Calculated properties

MgInAlO4 (space group R3m, no. 160) / PBE+D3(BJ) (remark: doubtful: it includes the strain energy of another functional's geometry) / E_f -2.47 eV/atom
Mo2S3Te (space group Cm, no. 8), two-dimensional structure, 1L nanosheet / PET-MAD-S 1.6 (machine-learned potential) (remark: doubtful: it includes the strain energy of another functional's geometry) / E_f -0.79 eV/atom
NaBiZrTiO6 (space group Cm) / PBEsol (remark: doubtful: it includes the strain energy of another functional's geometry) / E_f -2.51 eV/atom
cerium tritelluride (CeTe3) (space group Cmcm, no. 63) / SevenNet-l3i5 (machine-learned potential) (remark: doubtful: it includes the strain energy of another functional's geometry) / E_f -0.97 eV/atom
PbSiAs2 (space group R3m, no. 160) / PBE (remark: doubtful: it includes the strain energy of another functional's geometry) / E_f 0.10 eV/atom
BiAsF10 (space group P4/m) / PBE+D3(BJ) / E_f -1.86 eV/atom
LiMg2 (space group R32, no. 155) / PBE / E_f -0.03 eV/atom
fluorite-type lutetium dihydride (space group Fm-3m, no. 225) / revPBE+D3(BJ) (remark: doubtful: it includes the strain energy of another functional's geometry) / E_f -0.71 eV/atom [measured: formation enthalpy -208 kJ/mol]
Hf2ZrSe3Te3 (space group P3m1, no. 156) / rev-vdW-DF2 (remark: doubtful: it includes the strain energy of another functional's geometry) / E_f -1.11 eV/atom
delta′-dititanium nitride (space group I41/amd, no. 141) / PBEsol / E_f -1.47 eV/atom [measured: Ti2N (P42/mnm): formation enthalpy -397.4 kJ/mol (handbook value quoted as experimental)]
indium niobate (InNbO4) (space group P2/c, no. 13) / PBEsol / E_f -2.35 eV/atom
MoReS4 (space group Pm, no. 6) / rev-vdW-DF2 / E_f -0.73 eV/atom
In2Ga2P3As (space group Cm, no. 8) / AM05 (remark: doubtful: it includes the strain energy of another functional's geometry) / E_f -0.28 eV/atom
In3Ga2P3SbAs (space group Pm, no. 6) / PBE / E_f -0.21 eV/atom
GaAlGeO5 (space group Pc, no. 7) / PBE+D3(BJ) (remark: doubtful: it includes the strain energy of another functional's geometry) / E_f -2.16 eV/atom
Li4Ge2Se5S (space group P1, no. 1) / PET-MAD-S 1.6 (machine-learned potential) / E_f -0.92 eV/atom
LaSO (space group Cmce, no. 64) / SCAN (remark: doubtful: it includes the strain energy of another functional's geometry) / E_f -2.99 eV/atom
Hf2TaNb2C5 (space group C2/m, no. 12) / PET-OMat-S (machine-learned potential) / E_f -0.77 eV/atom
Zr3CN2 (space group Immm, no. 71) / optB88-vdW (remark: doubtful: it includes the strain energy of another functional's geometry) / E_f -1.86 eV/atom
NiTeSe (space group P3m1) / revPBE / E_f -0.14 eV/atom
Nb2SnPtS8, two-dimensional structure / PBE / E_f -0.60 eV/atom
Hf3ZrPt4Ge4 (space group P-43m) / PET-OMat-S (machine-learned potential) / E_f -0.98 eV/atom
GaSn (space group P63/mmc, no. 194) / PET-OMat-S (machine-learned potential) / E_f 0.05 eV/atom
In2Al3Sb5 (space group R3m, no. 160) / PBEsol / E_f -0.09 eV/atom